| crystal | symmetry | case | theory | remark | result | experiment |
|---|---|---|---|---|---|---|
| calcium metasilicate | R-3c | - | r2SCAN meta-GGA | - | volume 13.8 Å³/atom | CaSiO3 (P-1): volume 12.18 Å³/atom (diffraction) |
| fcc calcium | Fm-3m | at a pressure of 0.5 GPa | GGA-PBEsol | - | lattice constant a 5.406 Å; density 1.685 g/cm³; mean distance to the nearest neighbour 3.823 Å; shortest distance from Ca to its first shell of neighbours 3.823 Å; longest distance from Ca to its first shell of neighbours 3.823 Å; change in volume -2.628 % | Ca (Fm-3m) at ambient pressure: a = 5.58 Å; Ca (fc cubic, Fm-3m) at ambient pressure: density 1.55 g/cm³ (293 K) |
| ordered Hf0.75Zr0.25N | Pm-3m | - | GGA-PBEsol | - | density of states within about 0.4 eV of the Fermi level 0.309 states/eV per atom; shear modulus (Hill average) 166.4 GPa; Young's modulus (Hill average) 418.2 GPa; highest zone-centre vibration of the computed cell 528.6 cm⁻¹; energy of mixing from ZrN and HfN in the Fm-3m structure 0.879 meV/atom; Poisson's ratio (Hill average) 0.256 | - |
| tetragonal yttrium dicarbide | - | ε_[001] = -3%, uniaxial | PW91 | - | density of states within about 0.2 eV of the Fermi level 0.245 states/eV per atom; mean Fermi velocity 9.668 10⁵ m/s; energy relative to the unstrained cell 20.62 meV/atom; uniaxial stress, positive in tension -16.73 GPa | - |
| Al2N4ScY | R-3m | - | GGA-PBEsol | - | energy of formation -1.52 eV/atom | - |
| AlB2P3 | Imm2 | - | GGA-PBEsol | - | density 2.771 g/cm³; mean distance to the nearest neighbour 2.032 Å; lattice constant a 3.366 Å; lattice constant b 10.25 Å; lattice constant c 4.917 Å; mean distance from B to its 4 nearest neighbours 2.000 Å | - |
| zinc telluride | F-43m | ε_[111] = +1%, uniaxial | GLLB-SC | - | hole mass (harmonic mean over directions) 0.213 m_e | unstrained ZnTe (zinc blende, F-43m): hole mass 0.6 m_e (single value) |
| AgAl | I41/amd | - | GGA-PBEsol | - | lattice constant a 3.978 Å; lattice constant c 8.210 Å; density 6.896 g/cm³; mean distance to the nearest neighbour 2.813 Å | - |
| α-magnesium hydride | - | - | PET-OMAD-S (machine-learned potential) | without LO-TO splitting | top optical phonon 1493 cm-1 | - |
| zinc-blende gallium(III) phosphide | - | +1.5% biaxial strain parallel to (001) | GGA-PBEsol | doubtful: the k-points may have missed a band edge, or a crossing of bands | mean electron mass 0.31 m_e | GaP (F-43m): electron mass 0.25 m_e (n-type, cyclotron mass, B along [100], pulsed-field cyclotron resonance) |
| ε-ZrH2 | I4/mmm | -3.6% uniaxial strain along [100] | r2SCAN meta-GGA | - | density of states within about 0.2 eV of the Fermi level 0.268 states/eV per atom; mean Fermi velocity 3.725 10⁵ m/s; Drude plasma energy (mean over directions) 3.510 eV; resistivity times mean free path, ρλ (mean over directions) 17.77 10⁻¹⁶ Ω m²; energy relative to the unstrained cell 4.944 meV/atom; uniaxial stress, positive in tension -3.308 GPa | - |
| alpha-germanium monotelluride | R3m | - | GGA-PBEsol | - | hole mass (harmonic mean over directions) 0.127 m_e | hole mass 0.3 m_e (2e+20 carriers per cm³, density-of-states) |
| Ga2Li3 | R-3m | - | GGA-PBE | - | density of states within about 0.2 eV of the Fermi level 0.181 states/eV per atom; Drude plasma energy (mean over directions) 5.719 eV; Drude plasma energy (in the basal plane) 5.926 eV; Drude plasma energy (along c) 5.282 eV; resistivity times mean free path, ρλ (mean over directions) 15.27 10⁻¹⁶ Ω m²; resistivity times mean free path, ρλ (in the basal plane) 14.24 10⁻¹⁶ Ω m² | - |
| ordered CdTe0.75Se0.25 | P-43m | - | PET-OMAD-S (machine-learned potential) | - | bulk modulus 43 GPa | - |
| CRuTi2 | P63/mmc | - | MACE-MPA-0 (machine-learned potential) | - | lowest optical phonon at the zone centre (negative if imaginary) 37.98 cm⁻¹ | - |
| α-NaFeO2-type potassium bismuth sulfide | - | lattice parameters set to TlBiS2 values | GLLB-SC | - | mean electron mass 0.31 m_e | - |
| LiYTe2 | R-3m | - | PET-OMAD-S (machine-learned potential) | - | energy of formation -1.32 eV/atom | - |
| ordered Ta0.25Nb0.75 | P4/mmm | - | r2SCAN meta-GGA | without LO-TO splitting | top optical phonon 213 cm-1 | - |
| ordered Mg0.5Zn0.5O | R3m | ε_[11-20] = +1.5%, uniaxial | PBE+D3 | - | energy relative to the unstrained cell 0.898 meV/atom; uniaxial stress, positive in tension 1.527 GPa | - |
| AlAsBN | R3m | ε_[0001] = -1%, uniaxial | GGA-PBEsol | - | mean transverse strain 0.128 % | - |
| AlCNb2 MAX phase | P63/mmc | ε_[0001] = +3.6%, uniaxial | GGA-PBEsol | - | volume 14.6 Å³/atom | - |
| Sr3MgO4 | Pm-3m | - | GGA-PBEsol | - | volume 15.5 Å³/atom | - |
| zinc-blende aluminum arsenide | - | -2.4% biaxial strain parallel to (110) | GGA-PBEsol | - | volume 22.1 Å³/atom | unstrained AlAs (F-43m): volume 22.67 Å³/atom (diffraction) |
| In3BSb4 | P-43m | - | DFT-LDA | - | energy of formation 0.15 eV/atom | - |
| tetragonal magnesium fluoride | - | - | PET-OMat-S (machine-learned potential) | - | mean lattice thermal conductivity at 300 K 17.82 W/(m K); lattice thermal conductivity across the c axis at 300 K 14.78 W/(m K); lattice thermal conductivity along the c axis at 300 K 23.91 W/(m K); mean lattice thermal conductivity at 300 K with a single isotope of each element 18.08 W/(m K) | thermal conductivity 14.6 W/(m K) (Kodak Irtran 1), thermal conductivity 21 W/(m K) (single crystal, in the basal plane), thermal conductivity 21 W/(m K) (rutile, single crystal, along c, 300 K) |
| InPt2Sc | Fm-3m | - | PET-OMat-S (machine-learned potential) | - | lowest optical phonon at the zone centre (negative if imaginary) 53.08 cm⁻¹ | - |
| lithium hexafluorophosphate | R-3 | - | GGA-PBEsol | - | lattice constant c 12.67 Å; density 2.853 g/cm³; mean distance to the nearest neighbour 1.677 Å | a = 4.932, c = 12.658 Å (single crystal, single-crystal XRD), density 2.84 g/cm³ |
| GeNiTi | F-43m | lattice parameters set to TiPtGe values | GGA-PBEsol | - | largest spin moment on one atom 0.000 μB | - |
| Zr2N2S | P-3m1 | - | GGA-PBEsol | - | volume 14.3 Å³/atom | volume 14.43 Å³/atom (diffraction) |
| MgO3Zn2 | I4/mmm | ε_[001] = -2.25%, uniaxial | DFT-LDA | - | hole mass (harmonic mean over directions) 1.077 m_e; energy relative to the unstrained cell 3.311 meV/atom; uniaxial stress, positive in tension -5.112 GPa | - |
| Al2Ta3W3 | R32 | - | r2SCAN meta-GGA | - | energy of formation -0.14 eV/atom | - |
| ordered CsI0.75Cl0.25 | Im-3m | - | DFT-LDA | - | bulk modulus 18 GPa | - |